DFT results

crystal, space group, case, theory, remark, result, measured
Ge5C3, "P-43m, #215", -, DFT-LDA, -, atomic volume 13.7 A^3/atom, -
wurtzite ZnTe, "P63mc, #186", -, Stillinger-Weber (force field), -, atomic volume 28.4 A^3/atom, volume 27.59 Å³/atom (diffraction)
BiNaPI, "R3m, #160", -, GGA-PBEsol, without LO-TO splitting, top zone-centre optical mode 261 cm-1, -
CuPt-type AlInP2, -, "-4.5% biaxial strain in the (0001) plane, other dimensions held", GGA-PBE, -, mean nearest-neighbour distance 2.366 Å; shortest P–X distance (X in the first shell) 2.324 Å; longest P–neighbour distance in the first coordination sphere 2.520 Å, -
Sn2Cu5Te7 (tin copper telluride), "C2, #5", -2% uniaxial strain along [001], PET-OMat-S (machine-learned potential), -, atomic volume 28.6 A^3/atom, -
Cu2CoSnSe4 (copper cobalt tin selenide), "C2, #5", +3% biaxial strain in the (001) plane, SevenNet-0 (machine-learned potential), -, atomic volume 23.8 A^3/atom, unstrained Cu2CoSnSe4 (I-42m): volume 22.72 Å³/atom (diffraction)
zinc-blende ZnSe, F-43m, -0.5% biaxial strain in the (001) plane, GGA-PBEsol, -, energy relative to the unstrained structure 0.335 meV atom⁻¹; average in-plane stress (tensile positive) -0.399 GPa, -
Sr2HfSnO6 (strontium hafnium tin oxide), "Fm-3m, #225", -, GGA-PBEsol, -, density 6.960 g/cm3; mean nearest-neighbour distance 2.208 Å; a 8.155 Å; Hf-site bond length averaged over the 6 nearest neighbours 2.039 Å, -
Ge2Sb2S2Te3, "Cm, #8", at 4 GPa, r²SCAN, -, atomic volume 26.3 A^3/atom, -
Cu2InGaO4, P-3m1, +1.5% uniaxial strain along [0001], HSE06+D3(BJ), -, calculated minimum direct band gap 2.908 eV, -
CdCrMnO4 (cadmium chromium manganese oxide), "C2/c, #15", -, PET-OMat-S (machine-learned potential), -, atomic volume 12.2 A^3/atom, -
Ge2SeTe, "R-3m, #166", -, GGA-PBE, -, K0 54 GPa, "Ge2SeTe (alloy, R3m): bulk modulus 43 GPa (synchrotron powder XRD in a diamond anvil cell)"
GePb3C3Sn, Pm, -, PET-MAD-S 1.6 (machine-learned potential), -, atomic volume 21.3 A^3/atom, -
TaOTe, "Pmn21, #31", -, r²SCAN, doubtful: it includes the strain energy of another functional's geometry, E_form -1.29 eV/atom, -
r-BN, "R3m, #160", -, GFN1-xTB (tight binding), -, lowest optical phonon frequency at Γ (imaginary shown as negative) 635.3 cm-1, -
PbVO3 (lead vanadium oxide), "P4mm, #99", +1.5% biaxial strain in the (001) plane, GGA-PBE, -, highest spin moment of any atom 0.928 μ_B, -